Q: What does HSE06 give for ZnCd2Se3 (Imm2)?
A: The calculated Eg^dir is 1.71 eV and the calculated Eg^SOC is 1.59 eV.
Measurements on ZnCd2Se3 (alloy, P63mc) find a band gap of 1.99 eV (295 K, photoluminescence).

Q: What does HSE06+D3 give for InNaS2 (R-3m)?
A: The calculated Eg^dir is 3.13 eV, the calculated Eg^SOC is 2.88 eV, the density is 4.23 g/cm3 and the formation energy with respect to competing phases is -87 meV per atom.
Experimentally, it has a band gap of 2.3 eV.

Task: estimate the HSE06 result for GeSi2O6 (C2/c).
Answer: calculated Eg^dir 5.92 eV, calculated Eg^SOC 5.78 eV, density 3.82 g/cm3 and formation energy with respect to competing phases 90 meV per atom

Task: estimate the r2SCAN result for YLa3Si4O13 (P-1).
Answer: calculated Eg^dir 4.60 eV